Q: What does hybrid DFT (HSE06) give for monoclinic RbMgAsO4 (P21/m)?
A: The atomic volume is 18 Å³/atom.

Q: What does r²SCAN+rVV10 give for tetragonal Cu2MgSiTe4 (I-42m)?
A: The D_calc is 5.23 g/cm³, the ΔE vs. competing phases is 25 meV per atom and the atomization energy per atom is 3.43 eV per atom.

Q: What does r²SCAN+rVV10 give for CsLiBe2I3Br3 (P1)?
A: The ΔE vs. competing phases is 12 meV per atom.

Task: estimate the r²SCAN+D4 result for rhombohedral Pt5Te6 (R-3m).
Answer: K_0 62 GPa

Task: estimate the DFT (r2SCAN) result for orthorhombic La2Rh3Al9 (Cmcm).
Answer: spin polarization of the current (negative for minority spin) 0.00 %, smallest principal plasma frequency 2.10 eV, plasma frequency maximized over polarization directions 3.28 eV, resistivity × mean free path (ρλ) 24.2 10⁻¹⁶ Ω m², ρ_0λ along the optimal transport axis 18.4 10⁻¹⁶ Ω m² and product of bulk resistivity and mean free path along the least favourable axis 40.9 10⁻¹⁶ Ω m²

Task: estimate the r²SCAN+U result for orthorhombic NiWO(PO4)2 (Pnma) (remark: without LO-TO splitting).
Answer: ω_max(Γ) 1212 cm-1

Q: What does the Bethe-Salpeter equation (on r²SCAN's bands) give for rhombohedral Rb7Na3Er4(IO3)F21 (R3)?
A: The Bethe-Salpeter binding energy E_b of the first singlet exciton is 2.152 eV, the energy of the lowest singlet exciton relative to the lowest triplet is 981.9 meV, the oscillator strength of the first bright exciton along its strongest polarization direction is 0.2 per nm³, the total oscillator strength of the first bright excitonic transition is 0.15 per nm³, the energy of the first non-dark singlet exciton relative to the lowest singlet is 0.000 meV and the E(first bright exciton) − E(S_1) is 0.000 meV.

Task: estimate the r²SCAN, with HSE06's ε∞ result for monoclinic K3Bi3Ti4V2O18 (P2).
Answer: wavenumber of the highest vibrational mode at the Brillouin zone center with TO–LO splitting 944 cm-1

Q: What does hybrid DFT (HSE06) give for Mg2SeS (P-4m2) (temperature: 300)?
A: The BTE-predicted c-direction phonon thermal conductivity κ_ph at 300 K in HSE06 is 16.62 W m⁻¹ K⁻¹.

Q: What does r²SCAN, with independent particles give for tetragonal Ta5W8Cu (P4/mmm)?
A: The k (film, λ = 365 nm) is 2.88 and the film n at 365 nm is 3.09.

Task: estimate the harmonic phonons in HSE06 (as a correction to r²SCAN's) result for tetragonal SrCuTeF (P4/nmm) (element: Te).
Answer: HSE06-calculated single-axis √⟨u²⟩ of Te at T = 0 K 0.0404 Å and HSE06-calculated single-axis √⟨u²⟩ of Te at T = 298 K 0.111 Å

Task: estimate the DFT (r2SCAN) result for the (1 0 0) cubic AlTi3N4 surface (Pm-3m).
Answer: surface formation energy 1.4 J m-2

Task: estimate the DFT (r2SCAN) result for monoclinic ordered Mg0.25Hg0.75As4 (P21).
Answer: theoretical energy gap 0.7 eV

Task: estimate the r²SCAN+U result for monoclinic FeGaRh2O6 (Pc).
Answer: K_0 240 GPa

Task: estimate the hybrid DFT (HSE06) result for triclinic Cu(SCN)2 (P-1).
Answer: theoretical energy gap 2.2 eV
Measurements on it find a band gap of 1.3 eV (triclinic chain structure, powder, diffuse reflectance).

Task: estimate the HSEsol result for rhombohedral (SF3)(BF4) (R3).
Answer: theoretical lowest direct bandgap 8.11 eV, D_calc 1.71 g/cm³ and ΔE vs. competing phases -13 meV per atom